First-principles data

crystal	space group	system	experiment	functional	remark	result
La2SiO5	P21/c	-	optical gap = 4.94 eV (undoped, indirect-allowed Tauc plot, diffuse reflectance)	r²SCAN+rVV10	-	calculated widest gap near the Fermi level 5.038 eV; calculated gap between filled and empty levels 5.038 eV
cubic thallium manganese chloride	-	Br_Cl, 1 of 18 replaced	-	HSE06	-	calculated widest gap near the Fermi level 4.816 eV; calculated gap between filled and empty levels 4.816 eV; net spin moment of the cell 0.000 μB; largest spin moment on one atom 4.579 μB
ZrTiGe4O12	C2, monoclinic	Ti_i^×, 36-site supercell	-	r²SCAN	doubtful	calculated widest gap near the Fermi level 2.140 eV
sulfur trioxide	P2_1/c, monoclinic	-	-	PBEsol0	-	calculated widest gap near the Fermi level 8.230 eV; calculated gap between filled and empty levels 8.230 eV
Cs2LiMnO4	Cmc21	N substituting for O (site 2 of 3), 1 in 16	-	HSE06	-	calculated widest gap near the Fermi level 2.220 eV; calculated gap between filled and empty levels 2.220 eV; net spin moment of the cell 7 μB; largest spin moment on one atom 1.633 μB
Ca3Mg2Cu2P4	P-3m1, trigonal	-	-	GAM	-	calculated widest gap near the Fermi level 0.510 eV; calculated gap between filled and empty levels 0.510 eV
γ-InSe	R3m	Si substituting for Se (site 2 of 2), 1 in 14	undoped InSe (rhombohedral, R3m): band gap = 1.32 eV (indirect)	HSE12	-	calculated widest gap near the Fermi level 0.952 eV; calculated gap between filled and empty levels 0.952 eV
ZrRhSb	F-43m	Pb substituting for Sb, 25% Pb	-	HSE06	doubtful: differences from other cells or methods may come from unequal k-meshes, smearings or other settings	calculated widest gap near the Fermi level 1.295 eV
Pb3SnS4	Pmn2_1, orthorhombic	-	-	HSE06	-	calculated widest gap near the Fermi level 1.198 eV; calculated gap between filled and empty levels 1.198 eV
Rb2NiCl5	I4mm	-	-	PBEsol	-	calculated widest gap near the Fermi level 0.405 eV; calculated gap between filled and empty levels 0.405 eV
Sc4InAl3N8	R3m	Mg substituting for Sc (site 2 of 4), 8.33% Mg	-	HSE06	-	calculated widest gap near the Fermi level 1.651 eV; calculated gap between filled and empty levels 0.000 eV
Mg2BiAsO6	Cmcm	S substituting for O (4-fold site), 1 in 24	-	r²SCAN	-	calculated widest gap near the Fermi level 3.293 eV; calculated gap between filled and empty levels 3.293 eV
Hg4BiS2Cl5	P2_1, monoclinic	Pb_Hg (site 2 of 4), 1 of 8 replaced	undoped Hg4BiS2Cl5 (P21): band gap = 2.52 eV (powder, diffuse reflectance)	HSE06	-	calculated widest gap near the Fermi level 2.865 eV; calculated gap between filled and empty levels 2.865 eV
CaBiO2I	Cmcm, orthorhombic	N_O, 1 of 12 replaced	-	HSE06	-	calculated widest gap near the Fermi level 1.911 eV; calculated gap between filled and empty levels 1.674 eV; net spin moment of the cell 1 μB; largest spin moment on one atom 0.539 μB
Ru2As3P	Pm, monoclinic	-	-	LDA	doubtful: the k-points may have missed a band edge, or a crossing of bands	calculated widest gap near the Fermi level 0.401 eV; calculated gap between filled and empty levels 0.401 eV
Al5As3Sb2	Cm, monoclinic	-	-	r²SCAN	-	calculated widest gap near the Fermi level 1.366 eV; calculated gap between filled and empty levels 1.366 eV
FrBrCl3	P1, triclinic	V_Cl^× (site 1 of 6), 30-site supercell	-	PBEsol	doubtful	calculated widest gap near the Fermi level 1.250 eV
Ga5Al2P5As2	Cm	neutral Ga vacancy (site 5 of 5), 28-atom cell	-	PBEsol	-	calculated widest gap near the Fermi level 1.191 eV; calculated gap between filled and empty levels 0.000 eV
Ga3AlP2Sb2	Amm2, orthorhombic	Li_i^×, 32-site supercell	-	HSE06	-	calculated widest gap near the Fermi level 0.816 eV; calculated gap between filled and empty levels 0.000 eV
AgTl2I3	R-3	Br substituting for I (1-fold site), 1 in 18	-	HSE06	-	calculated widest gap near the Fermi level 3.225 eV; calculated gap between filled and empty levels 3.225 eV
Be2Zn3SSe4	Cm, monoclinic	S_i^×, 30-site supercell	-	evGW0@r²SCAN	-	calculated widest gap near the Fermi level 3.692 eV; calculated gap between filled and empty levels 3.692 eV
MgPb3SnS5	Cm, monoclinic	-	-	r²SCAN+rVV10	-	calculated widest gap near the Fermi level 0.549 eV; calculated gap between filled and empty levels 0.549 eV
W3MoS3Se5	Pm, monoclinic	Sb_Se (site 5 of 5), 1 of 20 replaced	-	HSE06	-	calculated widest gap near the Fermi level 1.286 eV; calculated gap between filled and empty levels 0.000 eV
Cd8S7Se	Pmm2, orthorhombic	V_S^× (site 1 of 5), 32-site supercell	-	HSE06	-	calculated widest gap near the Fermi level 1.897 eV; calculated gap between filled and empty levels 1.897 eV